trigonal SrMn2Sb2 (space group P-3m1) by DFT (PBEsol) (remark: not the ground state; without LO-TO splitting) → highest Γ-point phonon frequency 241 cm^-1
hexagonal Ag2NiSi (space group P6_3/mmc) by r2SCAN+rVV10 → E_f 0.06 eV per atom
cubic Fe3O4, -1.5% uniaxial deformation along [001] by SevenNet-0 (machine-learned potential) → cell volume per atom 11.2 Å^3/atom [experiment: unstrained Fe3O4 (Fd-3m): volume 10.53 Å³/atom (8 K, diffraction)]
tetragonal RhPt2Sn (space group P4/mmm), +2.4% uniaxial deformation along [110] by PET-OMat-S (machine-learned potential) → strain-induced change in total energy 6.212 meV atom⁻¹, uniaxial stress σ (positive in tension) 4.724 GPa
α-SnS (space group Pnma) by PBE0-1/3 → calculated direct band gap 2.774 eV [experiment: smallest direct gap 1.3 eV (orthorhombic)]
CdZn3Te2S2 (space group Amm2) by DFT (r2SCAN) (remark: doubtful) → relative permittivity εr (electronic contribution, averaged over directions) 6.779, long-wavelength index of refraction (isotropic average) 2.604
monoclinic La3GeSeS (space group C2) by hybrid DFT (HSE06) → calculated band-gap energy 0.00 eV
tetragonal TaSiP (space group P4/nmm) by HSE03 → incompressibility 191 GPa
trigonal Rb2LiRhBr6 (space group P-3m1), +3% uniaxial deformation along [11-20], cell otherwise fixed by AM05 → calculated direct band gap 1.378 eV
cubic Cd6HfO8 (space group Fm-3m) by optB88-vdW → calculated band-gap energy 0.17 eV
tetragonal MoFe3Si2 (space group P4/mmm) by DFT-LDA → cell volume per atom 10.8 Å^3/atom
monoclinic Ca4TaNbP6 (space group C2) by DFT-LDA (remark: doubtful: it includes the strain energy of another functional's geometry) → E_f -0.83 eV per atom